DFT results

Calculations on trigonal Zn$_4$S$_3$Se (space group P3m1) (+1% biaxial strain in the (0001) plane) with PET-OMat-S (machine-learned potential) yield an E$_{strain}$ of 1.751 meV per atom and an average in-plane stress (tensile positive) of 1.321 GPa.
Calculations on trigonal Pb$_5$C$_4$Ge (space group P3m1) with SCAN yield a DOS within ~0.2 eV of E$_F$ of 0.209 states/eV per atom.
Calculations on Sn4S7Se (space group P3m1) with r2SCAN+D3(BJ) yield a theoretical direct band gap of 1.367 eV.
Calculations on glaserite-type K3NaSe2O8 (space group P-3m1) (-1.5% uniaxial strain along [1-100]) with r2SCAN (remark: doubtful) yield a reciprocal of the direction-averaged inverse hole effective mass of 3.095 m0.
Measurements on MnTe (P63/mmc) find a = 4.116, c = 6.661 Å (polycrystal, 4 K, neutron powder diffraction). Measurements on MnTe (hexagonal, P63/mmc) find a density of 6 g/cm³ (298 K). With PBEsol, we obtain for hexagonal manganese telluride (space group P6$_3$/mmc) a lattice constant a of 3.971 Å, a ρ of 7.172 g/cc and an average nearest-neighbor distance of 2.766 Å.
Calculations on orthorhombic AgPd$_2$V$_2$ (space group Cmcm) with PBE yield a volume of 15.2 A^3/atom.
With PET-OMat-S (machine-learned potential), we obtain for tetragonal SnMnIn$_2$Te$_4$ (space group I$\bar{4}$2m) a volume of 32.6 A^3/atom.
Calculations on orthorhombic GaIn$_2$Sb$_3$ (space group Imm2) with PBEsol yield a volume of 32.5 A^3/atom.
Calculations on ZnCdW2O8 (space group P2) (+1.6% uniaxial strain along [100]) with SevenNet-l3i5 (machine-learned potential) yield an E$_{strain}$ of 1.123 meV per atom and a uniaxial stress (+ tensile, − compressive) of 1.821 GPa.
Calculations on tetragonal Nb$_2$TaP$_3$ (space group I4/mmm) with RPBE yield a DOS within ~0.2 eV of E$_F$ of 0.767 states/eV per atom.
With r2SCAN, we obtain for CuAu-I ordered GaInAs$_2$ (space group P$\bar{4}$m2) (-0.8% biaxial strain in the (001) plane) (remark: without LO-TO splitting) a maximum zone-center phonon frequency (no LO-TO splitting) of 251 cm^-1.
Calculations on a nanosheet of SnPbS$_2$ (-0.75% biaxial strain in its plane) with HSE06@PBE (remark: doubtful) yield an ionization potential of 4.98 eV.
As measured, Te (P3121) has a Young's modulus of 41 GPa. As measured, Te (P3221) has a transverse speed of sound of 1.41 km/s (polycrystal, 98% dense, ultrasonic pulse-echo). As measured, Te (hexagonal, P3121) has a Poisson's ratio of 0.33 and a longitudinal speed of sound of 2610 m/s (293 K). As measured, Te (trigonal, P3121) has a shear modulus of 16 GPa. With PBE, we obtain for orthorhombic tellurium (space group Pmma) a DOS within ~0.2 eV of E$_F$ of 0.559 states/eV per atom, a Hill-averaged shear modulus G$_H$ of 8.83 GPa, an isotropic Young's modulus in the Voigt–Reuss–Hill (VRH) scheme of 24.27 GPa, a Poisson's ratio (Voigt–Reuss–Hill average) of 0.374, a polycrystalline longitudinal sound velocity of 2.600 km s⁻¹ and a v$_t$ (polycrystal) of 1.165 km s⁻¹.
Calculations on trigonal V$_2$ZrSSe$_5$ (space group P3m1) (-3.6% biaxial strain in the (0001) plane, other dimensions held) with PBE+D3(BJ) yield an average nearest-neighbor distance of 2.499 Å, a d$_{min}$(Se–first shell) of 2.476 Å and a longest Se bond length in the first coordination shell of 2.640 Å.
With PBEsol, we obtain for CsCl-type HgLa (space group Pm$\bar{3}$m) a heat of formation of -0.54 eV atom⁻¹.
Calculations on orthorhombic AlIn$_2$N$_3$ (space group Cmc2$_1$) with HSE06@PBE yield a theoretical direct band gap of 1.449 eV.
With PBEsol, we obtain for Na2SbNbO6 (space group R-3) a volume of 11.7 A^3/atom.
Calculations on CsRbSiBrI5 (space group Imm2) (+2.4% biaxial strain in the (001) plane) with SevenNet-0 (machine-learned potential) yield an E$_{strain}$ of 1.294 meV per atom and an average in-plane stress (tensile positive) of 0.186 GPa.
Calculations on monoclinic Cu$_3$AuGe$_4$ (space group P2/m) with PET-OMAD-S (machine-learned potential) yield a bulk modulus B of 106 GPa.
Calculations on trigonal GeSi$_3$C$_3$Sn (space group P3m1) (+1.5% biaxial strain in the (10-10) plane) with PBEsol yield a c-axis lattice parameter of 11.68 Å, a ρ of 4.543 g/cc, an average nearest-neighbor distance of 1.997 Å, a d$_{min}$(Ge–first shell) of 2.300 Å, a longest Ge bond length in the first coordination shell of 2.420 Å and an ε$_⊥$ (normal to the (10$\bar{1}$0) plane) of -0.979 %.
With MS2, we obtain for SnReS2Se2 (space group P3m1) a magnetic moment of 0.15 μB per atom.
With PBE+U, we obtain for orthorhombic VNa$_3$F$_8$ (space group Cmcm) a maximum local spin moment of 0.000 μB.
In experiments on BN (hexagonal (layered), P63/mmc), the smallest direct gap is 6.42 eV (film, 300 K, photocurrent excitation spectroscopy). Calculations on h-boron nitride with HSEsol yield a theoretical direct band gap of 4.805 eV.
With PBEsol, we obtain for tetragonal ZnMg$_4$O$_5$ (space group I4/mmm) a theoretical energy gap of 2.72 eV.